[isotropic Eliashberg theory in r²SCAN] Mg2IrH2 (Cmmm, #65): isotropic Eliashberg Tc = 0.0 K
[isotropic Eliashberg theory in PBEsol] Li2HgAl (F-43m, #216): isotropic Eliashberg Tc = 0.0 K
[isotropic Eliashberg theory in PBEsol] Lu3ScPb2Te2 (R3m, #160): isotropic Eliashberg Tc = 0.0 K
[isotropic Eliashberg theory in PBEsol] RbK7ZnSn (P3m1, #156): isotropic Eliashberg Tc = 0.0 K
[isotropic Eliashberg theory in PBEsol] PdAgBe4 (F-43m, #216): isotropic Eliashberg Tc = 0.0 K
[isotropic Eliashberg theory in PBEsol] Hf2Cu (I4/mcm, #140): isotropic Eliashberg Tc = 8.1 K
[isotropic Eliashberg theory in PBEsol] Ca2HfTaN4 (R-3m, #166): isotropic Eliashberg Tc = 9.4 K
[isotropic Eliashberg theory in PBEsol] KSrPd2H4 (P4/mmm, #123): isotropic Eliashberg Tc = 0.0 K
[isotropic Eliashberg theory in r²SCAN] YCH (C2/m): isotropic Eliashberg Tc = 1.6 K
[isotropic Eliashberg theory in PBEsol] BaIrIn2 (Cmcm, #63): isotropic Eliashberg Tc = 0.2 K
[isotropic Eliashberg theory in PBEsol] Nb6CuGe (Pm-3, #200): isotropic Eliashberg Tc = 24.6 K
[isotropic Eliashberg theory in PBEsol] Mo2TcB2 (P4/mbm): isotropic Eliashberg Tc = 13.6 K
[isotropic Eliashberg theory in PBEsol] Ni2PtIn5 (R-3m, #166): isotropic Eliashberg Tc = 0.0 K
[isotropic Eliashberg theory in PBEsol] SrAuAl (P213, #198): isotropic Eliashberg Tc = 0.0 K
[isotropic Eliashberg theory in PBEsol] ThNb2Si2C (P4/mmm, #123): isotropic Eliashberg Tc = 0.9 K
[isotropic Eliashberg theory in PBEsol] BaPtSb (P-6m2): isotropic Eliashberg Tc = 3.2 K; vs lab value: superconducting temperature 1.64 K (by heat capacity, on single crystals)
[isotropic Eliashberg theory in PBEsol] La5Mg (Cmmm, #65): isotropic Eliashberg Tc = 7.7 K
[isotropic Eliashberg theory in PBEsol] LaCuGa3 (I4mm): isotropic Eliashberg Tc = 0.1 K
[isotropic Eliashberg theory in PBEsol] Li6SiSb (P4/mmm, #123): isotropic Eliashberg Tc = 0.0 K
[isotropic Eliashberg theory in PBEsol] CaLa3P2Se2 (R-3m, #166): isotropic Eliashberg Tc = 0.0 K
[isotropic Eliashberg theory in PBEsol] La2SI (R-3m, #166): isotropic Eliashberg Tc = 0.9 K
[isotropic Eliashberg theory in PBEsol] Tc2OsC (P-6m2, #187): isotropic Eliashberg Tc = 0.3 K
[isotropic Eliashberg theory in PBEsol] ZrCuGeAs (P4/nmm, #129): isotropic Eliashberg Tc = 0.0 K
[isotropic Eliashberg theory in PBEsol] Sr2CuGa (R3m, #160): isotropic Eliashberg Tc = 0.1 K